Simulation summary

monoclinic cesium indium selenide (CsInSe2) (No. 15) by DFT (PBEsol) -> atomic volume 36.6 Å³ per atom
orthorhombic ordered Hf0.5Ti0.5C (No. 59) by DFT (PBEsol) -> atomic volume 11.1 Å³ per atom
3R-WS2 (R3m), at 1.5 GPa by DFT (LDA) -> atomic volume 16.6 Å³ per atom [experiment: WS2 (R3m) at ambient pressure: volume 17.74 Å³/atom (diffraction)]
trigonal Zr-Ta-Rh compound ZrTa2Rh9 (No. 164) by mBEEF -> atomic volume 14.4 Å³ per atom
CsMg4As3 (P4/mmm) by DFT (r2SCAN) -> atomic volume 27.0 Å³ per atom
rock salt MgSe by DFT (PBEsol) -> atomic volume 20.2 Å³ per atom
orthorhombic Cs2MgBrClI2 (No. 71) by DFT (PBEsol) -> atomic volume 37.4 Å³ per atom
tetragonal Zr3C2N (No. 139) by DFT (r2SCAN) -> atomic volume 12.7 Å³ per atom
monoclinic scandium indium niobium sulfide (ScInNb2S8) (No. 3) by optB88-vdW -> atomic volume 21.5 Å³ per atom
tetragonal Hf3TiCN3 (No. 123) by hybrid DFT (HSE06) -> atomic volume 11.3 Å³ per atom
alpha-GeTe by DFT (LDA) -> atomic volume 26.1 Å³ per atom [experiment: GeTe (Fm-3m): volume 26.81 Å³/atom (diffraction)]
monoclinic Tl2In3Cl2Br3 (No. 8) by PET-MAD-S 1.6 (machine-learned potential) -> atomic volume 34.8 Å³ per atom
NiSn2 (I4/mcm) by DFT (PBEsol) -> atomic volume 18.5 Å³ per atom
tetragonal barium sulfide (BaS3) (No. 113) by DFT (r2SCAN) -> atomic volume 25.2 Å³ per atom [experiment: BaS3 (P21212): volume 24.16 Å³/atom (diffraction)]
orthorhombic Ir-Ag-In compound IrAgIn2 (No. 47) by DFT (PBEsol) -> atomic volume 17.9 Å³ per atom
cubic Mg-Sc-Ir-Sn compound MgScIrSn (No. 216) by WC -> atomic volume 17.5 Å³ per atom
BaLaTe2 (C2/m) by vdW-DF3-opt2 -> atomic volume 37.3 Å³ per atom
tetragonal ordered Sn0.5Ge0.5O2 (No. 119), -1% biaxial strain in the (001) plane by SCAN+rVV10 -> atomic volume 11.8 Å³ per atom
InGa4AlSb6 (P3m1) by DFT (LDA) -> atomic volume 28.9 Å³ per atom
cubic Y-Ta-Al compound YTaAl4 (No. 216) by SCAN -> atomic volume 17.6 Å³ per atom
Bi2O2S (P-3m1) by DFT (PBEsol) -> atomic volume 18.2 Å³ per atom
trigonal Cd3Zn3SeTe5 (No. 156), +1% uniaxial strain along [0001] by Stillinger-Weber (force field) -> atomic volume 30.1 Å³ per atom
orthorhombic titanium gallium silicide (TiGaSi) (No. 63), -1.2% biaxial strain in the (001) plane by SevenNet-0 (machine-learned potential) -> atomic volume 15.0 Å³ per atom
1T-HfSe2 (P-3m1), -1.5% uniaxial strain along [11-20] by rev-vdW-DF2 -> atomic volume 24.6 Å³ per atom
MgPb2SnTe4 (C2/m) by PET-OMat-S (machine-learned potential) -> atomic volume 32.6 Å³ per atom
SrMg2In3Pd2 (Cm) by DFT (r2SCAN) -> atomic volume 22.9 Å³ per atom
V5Mo (P2/m) by DFT (r2SCAN) -> atomic volume 13.6 Å³ per atom
rhombohedral scandium sodium telluride (ScNaTe2) (No. 160) by mBEEF -> atomic volume 32.4 Å³ per atom
trigonal palladium platinum silver sulfide (Pd3PtAg2S6) (No. 164), at 4 GPa by DFT (r2SCAN) -> atomic volume 17.6 Å³ per atom
TlCdRhF6 (P312) by rMS-RPBEl -> atomic volume 19.8 Å³ per atom
Ta4NiCo (I422) by SevenNet-l3i5 (machine-learned potential) -> atomic volume 15.7 Å³ per atom
cubic Pt-Pd compound Pt7Pd (No. 225) by GFN1-xTB (tight binding) -> atomic volume 17.1 Å³ per atom